Calculated properties

| Formula | Symmetry | Case | Method | Remark | Result | experimental value |
|---|---|---|---|---|---|---|
| orthorhombic ordered PdGe<sub>0.5</sub>Si<sub>0.5</sub>(010) surface | Pmc2<sub>1</sub> | film 18.5 angstroms in thickness | GGA-PBEsol | - | density of states N(E) averaged over approximately E<sub>F</sub> ± 0.2 eV 0.387 states/eV per atom | - |
| Li4RhH4 | I4/m | neutral Rh vacancy, 36-atom cell, from the pure elements | GGA-PBEsol | - | ΔE<sub>f</sub> 1.67 eV | - |
| rock-salt SrSe | Fm-3m | - | r²SCAN+D3(BJ) | - | calculated band-gap energy 2.61 eV | band gap = 3.81 eV (NaCl type, single crystal, 2 K, indirect, X conduction band to Γ valence band) |
| laurionite-type HPbOBr(100) surface | - | film 10.9 angstroms in thickness | PET-OMat-S (machine-learned potential) | - | surface energy γ 0.24 J/m² | - |
| TaW | - | slab model of the (100) surface, ~10 Å thick, outermost Ta replaced by Nb | RPBE | - | E<sub>vac</sub> − E<sub>F</sub> 3.74 eV | - |
| orthorhombic HfWO<sub>4</sub>(010) surface | Cmmm | film 6.9 angstroms in thickness | GGA-PBEsol | - | surface energy γ 0.97 J/m² | - |
| monoclinic Pt<sub>3</sub>Ni<sub>5</sub>Si<sub>8</sub> | Pm | Pd substituting for Ni (Pd<sub>Ni</sub>) (site 2 of 5), 20% Pd doping | GGA-PBE | - | a 5.402 Å; lattice parameter b 3.481 Å; c-axis lattice parameter 11.75 Å; avg. dopant–NN distance (10 neighbors) 2.647 Å; ΔV<sub>atom</sub>/V<sub>atom</sub> 2.606 % | - |
| Nd2CuO4 | I4/mmm | - | r²SCAN | - | density of states N(E) averaged over approximately E<sub>F</sub> ± 0.2 eV 1.246 states/eV per atom; spin polarisation near the Fermi level 93.50 %; largest local magnetic moment (spin contribution) 2.823 Bohr magnetons | ordered moment = 1.3 μB (for Nd, 0.4 K, neutron diffraction) |
| InGaS3 | R32 | - | PET-MAD-S 1.6 (machine-learned potential) | - | incompressibility 88 GPa | - |
| CdI2-type FeBr<sub>2</sub> | - | freestanding sheet, 2-layer | r²SCAN+rVV10 | - | mean nearest-neighbour distance 2.605 Å; distance between the outermost atomic planes 9.236 Å; mean layer spacing 6.255 Å | - |
| orthorhombic ordered NbAs<sub>0.5</sub>P<sub>0.5</sub>(010) surface | Imm2 | film 11.9 angstroms in thickness | GGA-PBEsol | - | surface energy γ 2.77 J/m² | - |
| monoclinic AlTaTe<sub>4</sub> | P2/m | freestanding sheet, 2-layer | PBE+D3(BJ) | doubtful: the k-mesh, or the interpolation on it, may be too coarse | density of states N(E) averaged over approximately E<sub>F</sub> ± 0.2 eV 0.265 states/eV per atom | - |
| orthorhombic Co<sub>2</sub>NiSi<sub>6</sub>(100) surface | Immm | film 3.8 angstroms in thickness | SevenNet-l3i5 (machine-learned potential) | - | surface energy γ 1.55 J/m² | - |
| trigonal ordered In<sub>0.5</sub>Al<sub>0.5</sub>N(11-20) surface | P3m1 | film 8.3 angstroms in thickness | HSE06@PBE | - | calculated min. direct gap 1.875 eV | In0.5Al0.5N (alloy, wurtzite, P63mc): optical gap = 2.56 eV (film, sputtered on sapphire, degenerate n-type 10^20-10^21 cm-3, Burstein-Moss shifted) |
| trigonal HfNbAlC | P-3m1 | neutral Hf vacancy (V<sub>Hf</sub>), 32-atom supercell, referenced to the pure elements | r²SCAN | - | ΔE<sub>f</sub> 5.99 eV | - |
| rhombohedral CoCO<sub>3</sub> | R-3c | neutral C vacancy (V<sub>C</sub>), supercell of 40 atoms | GGA-PBE | doubtful: the moment doesn't fit the electron count, so bands are partly filled on this k-mesh | calculated widest band gap in the vicinity of the Fermi level 0.310 eV; calculated energy separation between the highest filled and lowest empty states 0.000 eV | - |